Formula & Symmetry & Case & observed & Method & Remark & Result \\
\hline
Co2NiCuAl4 & P4mm & Pd substituting for Ni, 1 in 4 & - & GGA-PBEsol & - & density of states within about 0.4 eV of the Fermi level 0.395 states/eV per atom; spin polarisation near the Fermi level 0.15 %; net spin moment of the cell 0.251 μB; largest spin moment on one atom 0.301 μB \\
Sc₃PdGa₂ (101) surface & #123 & thickness t = 9.4 Å & - & HSE & - & work function 3.59 eV \\
In₅AlAs₆ (101̄0) surface & #157 & thickness t = 19.1 Å & - & HSE & - & calculated band gap 1.24 eV \\
Mg₂CdZn₂Te₅ & #119 & - & - & AM05 & - & hole mass (harmonic mean over directions) 0.301 m_e \\
Cd₄HgS₃Se₂ (100) surface & #44 & thickness t = 8.4 Å & - & HSE & - & electron affinity 4.15 eV \\
Zr₂VPt & #123 & - & - & r²SCAN & - & density of states within about 0.4 eV of the Fermi level 1.022 states/eV per atom \\
Ga₂Al₃AsSb₄ (010) surface & #8 & thickness t = 8.6 Å & - & r²SCAN & - & electron affinity 4.00 eV \\
In2GaTeSe2 & Cm & sheet, 2 layers & - & HSE06+D3 & - & calculated smallest direct gap 1.748 eV \\
BaZnAlSi2 & I-4m2 & (100) surface, 8.9 Å film & - & MS0 & - & calculated band gap 0.00 eV \\
fergusonite LuNbO4 & C2/c & Pt substituting for Lu, 1 in 4 & - & mBEEF & - & net spin moment of the cell 1 μB; largest spin moment on one atom 0.601 μB \\
YIrInGa4 & P4/mmm & - & - & HSE & - & density of states within about 0.4 eV of the Fermi level 0.241 states/eV per atom \\
Rh₄Cu₂B₃ & #38 & - & - & r²SCAN & - & density of states within about 0.4 eV of the Fermi level 0.291 states/eV per atom \\
BiSb5S2Te7 & P1 & - & - & rVV10 & - & calculated widest gap near the Fermi level 0.259 eV; calculated gap between filled and empty levels 0.259 eV \\
Sc4RuAg3 & P4/mmm & (110) surface, 4.6 Å film & - & HSE & doubtful: it includes the strain energy of another functional's geometry & surface energy 1.34 J/m2 \\
Zr₂WSi₂ (100) surface & #127 & thickness t = 13.3 Å & - & PET-OMat-S (machine-learned potential) & - & surface energy 2.38 J/m2 \\
CaPtAl & - & (100) film, about 7 Å thick & - & GGA-PBEsol & - & work function 4.23 eV \\
Zr4TiC5 & I4/mmm & (001) surface, 11.5 Å film & - & PET-OMat-S (machine-learned potential) & - & surface energy 1.53 J/m2 \\
Ta₂O₅ & #65 & tantalum-site vanadium, 1 in every 8 substituted & undoped Ta2O5 (phase not stated): band gap 4.0 eV (approximate) & r²SCANh & - & calculated widest gap near the Fermi level 2.981 eV; calculated gap between filled and empty levels 2.981 eV \\
SnTe₃ & #129 & - & - & PET-OMAD-S (machine-learned potential) & - & volume 30.9 Å³/atom \\
TiCo₈ & #139 & - & - & PBEsol+DMFT & - & largest lasting moment of a d shell in the paramagnet 0.663 μB; largest instantaneous moment of a d shell 1.612 μB; mass enhancement of the quasiparticles 2.046 \\
Hg2CuTi-type Mn₂CoGe (110) surface & - & thickness t = 4.0 Å & - & GGA-PBEsol & - & mean distance to the nearest neighbour 2.455 Å; distance between the film's outermost nuclei 2.820 Å; shortest distance between two atoms 2.422 Å \\
BaNiGe (001) surface & #64 & thickness t = 3.9 Å & - & GGA-PBEsol & - & calculated band gap 0.38 eV \\
BaLa2Co & P-3m1 & (11-20) surface, 4.1 Å film & - & HSE & - & work function 2.41 eV \\
NaLiRu2O6 & C2 & - & - & r²SCAN & - & density 4.927 g/cm³; mean distance to the nearest neighbour 1.975 Å; lattice constant a 5.040 Å; lattice constant b 8.572 Å; lattice constant c 5.257 Å; β of the conventional cell 103.2 ° \\
InAl₆P₄As₃ & #160 & neutral indium-on-aluminum antisite defect (In_Al) (site 3 of 6), 42-atom simulation cell, with respect to the elemental phases & - & r²SCAN+rVV10 & - & formation energy 0.61 eV \\
Sc₂AuGa₃ & #156 & neutral gold vacancy (V_Au), 36-atom simulation cell, with respect to the elemental phases & - & r²SCAN & - & formation energy 2.53 eV \\
CdHg2Te3 & F222 & (110) surface, 7.5 Å film & - & LDA & - & calculated band gap 0.00 eV \\
RbRuF₆ (112̄0) surface & #166 & thickness t = 3.9 Å & - & HSE & - & mean distance to the nearest neighbour 1.981 Å; distance between the film's outermost nuclei 2.582 Å; shortest distance between two atoms 1.853 Å \\
Ti & #166 & - & Ti (P63/mmc): volume 17.66 Å³/atom (diffraction) & r²SCAN & - & volume 17.4 Å³/atom \\
IrGa2 & P-62m & In substituting for Ga (12-fold site), 1 in 18 & - & vdW-DF-cx & doubtful: it includes the strain energy of another functional's geometry & substitution energy 0.93 eV \\
GeSi₇ & #31 & neutral germanium vacancy (V_Ge), 32-atom cell, Si-rich growth conditions & - & HSE & doubtful: it includes the strain energy of another functional's geometry & formation energy 3.84 eV \\
2H-SiC & #186 & silicon-site germanium (Ge_Si), 1 in every 24 substituted & undoped SiC (2H, P63mc): band gap 3.33 eV (indirect, exciton gap) & PBEsol+D3 & - & calculated widest gap near the Fermi level 2.123 eV; calculated gap between filled and empty levels 2.123 eV \\